La2PI2 (P-3m1) by r2SCAN+rVV10 => volume 35.3 Å³/atom
ReIrCaO6 (P21) by r2SCAN+rVV10 => volume 11.9 Å³/atom
CsOsWO6 (Imma) by r²SCAN => volume 15.0 Å³/atom
LiCoNiSi (F-43m) by r²SCAN => volume 10.2 Å³/atom
BeKSb (P63/mmc) by r²SCAN => volume 27.7 Å³/atom
Ag3TeO3 (R-3) by r²SCAN => volume 24.8 Å³/atom
NpLaK2O6 (Fm-3m) by r²SCAN => volume 16.9 Å³/atom
SrCsSF (P4/nmm) by r²SCAN => volume 27.4 Å³/atom
Hg3Na2F12 (C2/m) by r²SCAN => volume 15.2 Å³/atom
Ta2WIr3Ge3 (Imm2) by PBE => volume 18.0 Å³/atom
LuOCl (C2/m) by r²SCAN => volume 19.8 Å³/atom
NbV(BO3)2 (P-1) by r2SCAN+U => volume 9.9 Å³/atom
ordered In0.2Al0.8P (Pna21) by r2SCANh => volume 21.4 Å³/atom
Fe2Zn2K3S6 (C2/m) by r²SCAN => volume 23.7 Å³/atom
Fe3Li2O5 (P1) by PBE+U => volume 9.7 Å³/atom
ZnCuLiTe2 (P-4m2) by HSEsol => volume 22.9 Å³/atom
Ni5Fe (C2/m) by r²SCAN => volume 10.7 Å³/atom
bismuth sesquioxide (C2/c) by PBE => volume 17.4 Å³/atom; vs measured: Bi2O3 (P-421c): volume 16.88 Å³/atom (diffraction)
Ru3CoYB4 (P21/m) by r²SCAN => volume 11.1 Å³/atom
silicon tetrahydride (P21/c) by r2SCAN+rVV10 => volume 12.2 Å³/atom
TlTeOF5 (Cm) by r2SCAN+rVV10 => volume 16.1 Å³/atom
Ba2ZrSnO6 (Fm-3m), no spin by r²SCAN => volume 14.5 Å³/atom
Be12PtLa (Fm-3c) by r2SCAN+rVV10 => volume 11.1 Å³/atom
SbSBr3Cl6 (R-3m) by r2SCAN+D4 => volume 28.9 Å³/atom